formula  symmetry  system  theory  result  experiment
Sn2Te5  C2/m  -  HSE06  computed direct gap Eg^dir 0.93 eV; computed band gap including spin-orbit coupling 0.65 eV  -
BaSiTeO6  P312  -  G₀W₀@r2SCAN  one-shot GW band gap 6.51 eV  -
NaInSe2  R-3m  -  HSE06  computed bandgap 1.84 eV  -
lanthanum vanadate (LaVO4)  I4_1/a  -  HSE06 (on a learned potential's structures, which DFT didn't relax again where its forces were small, with any size correction from that potential's own relaxations, and in HSE06's lattice)  HSE06-calculated migration energy Em for 3D diffusion of H_i 0.563 eV  -
Th2Pd2Sb  P4/mbm  -  r²SCAN  computed bandgap 0.00 eV  -
CdZn3S4  I-42m  -  HSE06  computed direct gap Eg^dir 2.94 eV; computed band gap including spin-orbit coupling 2.92 eV  Cd0.25Zn0.75S (alloy, P63mc): band gap 3.2 eV (film, optical absorption)
LiPd3Si2  P21/m  (101) surface  r²SCAN  surface formation energy 0.72 J/m^2  -
LiV40C16  P1  no spin  r²SCAN  volume 10.6 Å^3/atom  -
FeIr2  Immm  neutral V_Fe center  r²SCAN  vacancy-induced change in total magnetic moment -2.06 μB  -
Cu16Cd7FeSn8Te16S16  Fmm2  -  r2SCAN+rVV10  shear modulus G 22 GPa; Young modulus 58 GPa  -
Li5ReN4  Pmmn  -  r2SCAN+rVV10  bulk modulus B0 78 GPa  -
Zr2PS2  R-3m  -  r²SCAN  bulk modulus B0 37 GPa  -